Formula & Symmetry & System & Functional & Remark & Highest zone-center phonon frequency [cm-1] & measured \\
\hline
InTiF5 & Imm2 & - & GGA-PBEsol & without LO-TO splitting & 588 & - \\
La2IrAg & P4/mmm & - & MACE-MPA-0 (machine-learned potential) & without LO-TO splitting & 129 & - \\
ε-InSe & P-6m2 & -3% uniaxial strain along [0001] & r2SCAN+D3(BJ) & without LO-TO splitting & 229 & unstrained InSe (P-6m2): highest zone-centre phonon 226 cm⁻¹ (Raman scattering) \\
Y2In2S & R-3m & +2% biaxial strain in the (0001) plane & PET-MAD-S 1.6 (machine-learned potential) & without LO-TO splitting & 302 & - \\
WN₂ & P6̄m2 & under biaxial strain of -1.2% in the (101̄0) plane & GGA-PBEsol & without LO-TO splitting & 1152 & - \\
AgLi₄NI₂ & Immm & - & GGA-PBEsol & without LO-TO splitting & 633 & - \\
Cd5SSe2Te2 & R3m & - & GGA-PBEsol & without LO-TO splitting & 204 & - \\
ZnBe₃Se₃Te & Pm & - & PET-OMat-S (machine-learned potential) & without LO-TO splitting & 502 & - \\
Cd₆SeTe₅ & P3m1 & - & GGA-PBEsol & without LO-TO splitting & 183 & - \\
GaInSe₂ & P3m1 & +1.5% shear deformation between [112̄0] and [0001] & HSE06+D3 & without LO-TO splitting & 272 & - \\
Al₃GaN₂P₂ & P3m1 & - & HSE & without LO-TO splitting & 731 & - \\
Cu3N & Pm-3m & - & rev-vdW-DF2 & without LO-TO splitting & 648 & Cu3N (cubic anti-ReO3, Pm-3m): highest zone-centre phonon 629.1 cm⁻¹ (film, FTIR reflectivity and transmissivity) \\
BaLaRu2Ge2 & P4mm & - & PET-OMAD-S (machine-learned potential) & without LO-TO splitting & 242 & - \\
Sr₆GeO₈ & Fm3̄m & - & PET-OMat-S+D3(BJ) (machine-learned potential) & without LO-TO splitting & 472 & - \\
GaCo₂Sr₂Ge & P4mm & - & r²SCAN & doubtful: it relaxed to a cell whose proportions differ from the given one's by over 8%; without LO-TO splitting & 291 & - \\
CuAu-I ordered GaInAs₂ & - & uniaxially strained by +1% along [001] & GGA-PBEsol & without LO-TO splitting & 239 & - \\
Ga3P2As & P-4m2 & - & GGA-PBEsol & without LO-TO splitting & 372 & - \\
Mn₂SrSb₂ & I4/mmm & at 0.5 GPa & r²SCAN & without LO-TO splitting & 211 & - \\
Sn2As2Te5 & Cm & - & r²SCAN & without LO-TO splitting & 168 & - \\
HfTlS₂Cl & P2₁/m & uniaxially strained by -3% along [010] & r²SCAN & without LO-TO splitting & 341 & - \\
β-WB & - & - & GGA-PBEsol & without LO-TO splitting & 677 & - \\
CO & P2₁3 & - & r2SCAN+rVV10 & without LO-TO splitting & 2184 & highest zone-centre phonon 2139 cm⁻¹ (Raman scattering) \\
Ga₂In₃P₄As & Imm2 & under biaxial strain of -1% in the (001) plane & GGA-PBEsol & without LO-TO splitting & 350 & - \\
AlInNi₂Pt₂Ti₂ & P4̄m2 & uniaxially strained by +1% along [001] & SevenNet-0 (machine-learned potential) & without LO-TO splitting & 286 & - \\
Ga₄B₂N₄AsP & Cm & - & GGA-PBEsol & without LO-TO splitting & 838 & - \\
Cu₅Ir & R32 & - & PET-OMAD-S (machine-learned potential) & without LO-TO splitting & 251 & - \\
Zr2CSb & P63/mmc & - & SevenNet-l3i5 (machine-learned potential) & without LO-TO splitting & 508 & - \\
MgSr₂BaTe₄ & P2/m & - & r²SCAN & without LO-TO splitting & 170 & - \\
AlGa₂In₃As₆ & P3m1 & - & GFN1-xTB (tight binding) & without LO-TO splitting & 331 & - \\
HfPtNiZn & F-43m & - & LDA & without LO-TO splitting & 172 & - \\
Sc2Mn3Ir & R-3m & - & r²SCAN & doubtful: it relaxed to a cell whose proportions differ from the given one's by over 8%; without LO-TO splitting & 334 & - \\
Zn₃CdSe₄ & P3m1 & - & GGA-PBEsol & without LO-TO splitting & 234 & - \\